Simulation summary

DFT-r2SCAN run on rocksalt AgCl (Fm-3m), pressurized to 4 GPa finished: lattice constant a = 5.421 Å, density = 5.975 g/cm³, mean distance to the nearest neighbour = 2.711 Å, shortest distance from Ag to its first shell of neighbours = 2.711 Å, longest distance from Ag to its first shell of neighbours = 2.711 Å, change in volume = -6.370 % [experiment: AgCl (chlorargyrite, Fm-3m) at ambient pressure: density 5.55 g/cm³; AgCl (sodium chloride structure, Fm-3m) at ambient pressure: a = 5.547 Å]
DFT-PBEsol run on beta-SnF2 (P212121) finished: lattice constant a = 5.039 Å, lattice constant b = 5.068 Å, lattice constant c = 8.202 Å, density = 4.970 g/cm³, mean distance to the nearest neighbour = 2.118 Å [experiment: a = 4.989, b = 5.139, c = 8.478 Å (powder, diffraction, on the paper's own axes); SnF2 (monoclinic, C2/c): density 4.85 g/cm³]
DFT-PBE run on Hf1 O8 Ti2 Zr1 (C222) finished: lattice constant a = 5.537 Å, lattice constant b = 10.21 Å, lattice constant c = 5.537 Å, density = 5.238 g/cm³, mean distance to the nearest neighbour = 1.998 Å, shortest distance from Ti to its first shell of neighbours = 1.988 Å
DFT-r2SCAN run on AuCu9In2 (Cmmm), at 6 GPa finished: lattice constant a = 5.245 Å, lattice constant b = 15.89 Å, lattice constant c = 3.770 Å, density = 10.55 g/cm³, mean distance to the nearest neighbour = 2.611 Å, mean distance from the Cu site to its 12 nearest neighbours = 2.646 Å
DFT-r2SCAN run on Cd2 Se1 Te4 Zn3 (R3m), pressurized to 1.5 GPa finished: lattice constant a = 4.339 Å, lattice constant c = 53.45 Å, density = 5.776 g/cm³, mean distance to the nearest neighbour = 2.625 Å, shortest distance from Cd to its first shell of neighbours = 2.619 Å, longest distance from Cd to its first shell of neighbours = 2.807 Å
DFT-PBE run on Br6 Cs5 Rb1 (P2/m), uniaxially strained by -1.6% along [100] finished: lattice constant a = 9.597 Å, lattice constant b = 4.369 Å, lattice constant c = 12.43 Å, density = 4.129 g/cm³, mean distance to the nearest neighbour = 3.720 Å, shortest distance from Br to its first shell of neighbours = 3.675 Å
DFT-PBEsol run on Li2 Nb1 O6 Ta1 (C2/m), uniaxially strained by +2.4% along [100] finished: lattice constant a = 5.158 Å, lattice constant b = 9.508 Å, lattice constant c = 10.12 Å, density = 5.271 g/cm³, mean distance to the nearest neighbour = 1.980 Å, shortest distance from Nb to its first shell of neighbours = 1.957 Å
DFT-PBEsol run on MgZnO2 (C2) finished: lattice constant a = 4.574 Å, lattice constant b = 13.60 Å, lattice constant c = 4.574 Å, density = 4.260 g/cm³, mean distance to the nearest neighbour = 1.970 Å, β of the conventional cell = 90.00 °
DFT-PBE run on Ir1 Ni3 Si4 (Pm), (100) plane strained biaxially by -1% finished: lattice constant a = 5.315 Å, lattice constant b = 3.327 Å, lattice constant c = 5.775 Å, density = 7.816 g/cm³, mean distance to the nearest neighbour = 2.318 Å, shortest distance from Ir to its first shell of neighbours = 2.361 Å
DFT-PBEsol run on Cd1 Li2 O4 Si1 (C2/m), (001) plane strained biaxially by +2.4% finished: lattice constant a = 9.905 Å, lattice constant b = 2.895 Å, lattice constant c = 5.614 Å, density = 4.530 g/cm³, mean distance to the nearest neighbour = 1.914 Å, shortest distance from Si to its first shell of neighbours = 1.756 Å
DFT-r2SCAN run on Ru3Ir (Pmm2), +0.75% biaxial strain in the (010) plane finished: lattice constant a = 2.736 Å, lattice constant b = 4.276 Å, lattice constant c = 4.744 Å, density = 14.83 g/cm³, mean distance to the nearest neighbour = 2.656 Å, shortest distance from Ir to its first shell of neighbours = 2.661 Å
DFT-PBEsol run on Pt6 Si6 V1 (P6/mmm), pressurized to 10 GPa finished: lattice constant a = 5.352 Å, lattice constant c = 7.570 Å, density = 12.29 g/cm³, mean distance to the nearest neighbour = 2.451 Å, mean distance from the V site to its 2 nearest neighbours = 2.563 Å
DFT-PBE run on MnTe (F-43m), at 3 GPa finished: lattice constant a = 6.209 Å, density = 5.066 g/cm³, mean distance to the nearest neighbour = 2.688 Å, mean distance from the Mn site to its 4 nearest neighbours = 2.688 Å [experiment: MnTe (hexagonal, P63/mmc) at ambient pressure: density 6 g/cm³ (298 K); MnTe (α, zinc blende, F-43m) at ambient pressure: a = 6.338 Å (298 K)]
DFT-PBEsol run on α-Rh2O3 finished: lattice constant a = 5.139 Å, lattice constant c = 13.90 Å, density = 7.956 g/cm³, mean distance to the nearest neighbour = 2.032 Å, shortest distance from O to its first shell of neighbours = 2.032 Å, longest distance from O to its first shell of neighbours = 2.071 Å [experiment: a = 5.108, c = 13.87 Å (corundum, low-temperature modification), density 8.2 g/cm³ (hexagonal, 298 K)]
PBE+D3(BJ) run on W2Se3Te (Imm2), -3.6% biaxial strain in the (010) plane finished: lattice constant a = 3.213 Å, lattice constant b = 26.73 Å, lattice constant c = 5.553 Å, density = 10.20 g/cm³, mean distance to the nearest neighbour = 2.549 Å, shortest distance from Se to its first shell of neighbours = 2.516 Å
rev-vdW-DF2 run on Co3 F8 Li2 (R-3m) finished: lattice constant a = 5.883 Å, lattice constant c = 14.93 Å, density = 3.816 g/cm³, mean distance to the nearest neighbour = 2.004 Å